Simulation summary

compound, symmetry, case, method, remark, result, experiment
orthorhombic Zr2CrMnCo2, "Cmcm, orthorhombic", biaxially strained by +1.5% in the (100) plane, DFT (PBEsol), doubtful, average DOS within approximately ±0.4 eV of the Fermi level 1.218 states/eV per atom; DOS spin polarization near E_F -7.37 %; largest local spin magnetic moment μ_spin 1.667 μB; strain energy 6.683 meV/atom; average in-plane stress (tensile positive) 5.066 GPa, -
monoclinic MgSn5Te6, "C2/m, monoclinic", -, r2SCAN+rVV10, -, theoretical energy band gap 0.3 eV, -
monoclinic Ag2CdSiSTe3, "Cm, monoclinic", -, DFT (PBEsol), -, formation energy from the elements -0.2 eV per atom, -
trigonal LaLuGeN2O2, "P3m1, trigonal", -, DFT (PBEsol), -, theoretical minimum direct band gap 1.470 eV, -
trigonal RuAg2Cu3, "P3m1, trigonal", -, MACE-MPA-0 (machine-learned potential), -, volume per atom 14 Å³ per atom, -
cubic CmSe2, "Fm-3m, cubic", -, DFT (PBEsol), -, calculated density 8.723 g/cm3; mean nearest-neighbour distance 2.926 Å; a-axis lattice constant 6.756 Å; ⟨d⟩ from the Se site to its 4 NNs 2.926 Å, -
tetragonal InCu2Sb, "P4/mmm, tetragonal", -, PET-OMAD-S (machine-learned potential), -, volume per atom 19 Å³ per atom, -
hexagonal LuIrAl, "P-62m, hexagonal", biaxially strained by -3.6% in the (0001) plane, DFT (PBEsol), without LO-TO splitting, top zone-centre optical mode 361 1/cm, -
trigonal CsRbTeSe, "P3m1, trigonal", -, vdW-DF-cx, -, theoretical energy band gap 0.5 eV, -
tetragonal MnAu4Mg3, "I4/mmm, tetragonal", -, MS-PBEl, -, average DOS within approximately ±0.2 eV of the Fermi level 0.306 states/eV per atom; DOS spin polarization near E_F -7.36 %; largest local spin magnetic moment μ_spin 4.104 μB, -
tetragonal BaCaCuZn4Ge3, "P-4m2, tetragonal", biaxially strained by +1.5% in the (001) plane, DFT (r2SCAN), -, a-axis lattice constant 4.340 Å; cell length c 21.25 Å; calculated density 5.977 g/cm3; mean nearest-neighbour distance 2.689 Å; smallest first-neighbour distance of zinc 2.444 Å; maximum first-shell bond length around zinc 2.690 Å, -
Pt3IrGe4, C2/m, -, DFT (r2SCAN), -, calculated density 13.34 g/cm3; mean nearest-neighbour distance 2.496 Å; a-axis lattice constant 13.30 Å; unit-cell parameter b 3.712 Å; cell length c 5.676 Å; lattice angle β of the conventional cell 108.4 deg, -
orthorhombic BaCu3InS4, "Ama2, orthorhombic", -, DFT (PBEsol), -, electron band mass 0.19 m₀, -
rhombohedral RbCrSe2, "R-3m, rhombohedral", -, DFT (r2SCAN), -, theoretical energy band gap 1.2 eV, -
Fe10AlGa5, Immm, -, DFT (PBEsol), -, volume per atom 12 Å³ per atom, -
monoclinic SnZrSe2Te2, "Cm, monoclinic", biaxially strained by -1.2% in the (100) plane, HSE06+D3(BJ), -, average DOS within approximately ±0.2 eV of the Fermi level 0.162 states/eV per atom, -
Ba2Ru2AsPF2, Imma, -, hybrid DFT (HSE06), -, theoretical energy band gap 0.0 eV, -
triclinic C14H16Cl2N2O6, "P-1, triclinic", -, r2SCAN+D3(BJ)-ATM, doubtful, harmonic mean of the directional hole effective masses 5.838 m₀, -
orthorhombic ordered LaGe0.25Si0.75, "Pmm2, orthorhombic", biaxially strained by +0.75% in the (001) plane, HISS, -, theoretical energy band gap 0.0 eV, -
rhombohedral Ni2VTaO6, "R3, rhombohedral", -, DFT (PBEsol), -, largest local spin magnetic moment μ_spin 1.372 μB, -
La2NiVO6, R-3, at 3 GPa, DFT (PBEsol), -, average DOS within approximately ±0.2 eV of the Fermi level 0.488 states/eV per atom; DOS spin polarization near E_F -99.91 %; largest local spin magnetic moment μ_spin 1.387 μB, -
rhombohedral CsHgN3O6, "R3, rhombohedral", biaxially strained by -4.5% in the (0001) plane, DFT (PBEsol), -, theoretical minimum direct band gap 1.996 eV, -
monoclinic C26H28N4O2, "P2_1/c, monoclinic", at 1 gigapascals, HSE06+D3(BJ), -, theoretical minimum direct band gap 2.792 eV, -
trigonal MgCd2Zn3S6, "P3m1, trigonal", "P3m1-type order, 21% pairs of dissimilar atoms", DFT (PBEsol), -, theoretical energy band gap 1.4 eV, -
monoclinic Ag2Te2S, "C2/m, monoclinic", uniaxially strained by -3% along [010], DFT (PBEsol), -, volume per atom 26 Å³ per atom, -
ZrPtGe2, P4/nmm, at 2 GPa, DFT (r2SCAN), -, (V − V_0)/V_0 -1.412 %, -
ruthenium (Ru), -, uniaxially strained by -1.5% along [11-20], EAM (force field), -, volume per atom 13 Å³ per atom, unstrained Ru (P63/mmc): volume = 13.57 Å³/atom (diffraction)
tetragonal Au2CdGeTe4, "I-42m, tetragonal", -, DFT (r2SCAN), -, calculated density 7.154 g/cm3; mean nearest-neighbour distance 2.697 Å; a-axis lattice constant 6.371 Å; cell length c 12.46 Å; ⟨d⟩ from the Au site to its 4 NNs 2.719 Å, -
hexagonal WMo2Se6, "P-6m2, hexagonal", -, DD-r2SCANH, -, theoretical minimum direct band gap 1.875 eV, -
rhombohedral HfW2C2, "R-3m, rhombohedral", -, DFT (PBEsol), -, a-axis lattice constant 3.074 Å; cell length c 22.27 Å; calculated density 15.58 g/cm3; mean nearest-neighbour distance 2.151 Å, -
tetragonal PuSi3, "P4/mmm, tetragonal", -, DFT (PBEsol), -, volume per atom 16 Å³ per atom, -
hexagonal vanadium monoxide (VO), "P6_3mc, hexagonal", -, DFT (PBEsol), -, volume per atom 10 Å³ per atom, VO (Fm-3m): volume = 8.74 Å³/atom (diffraction)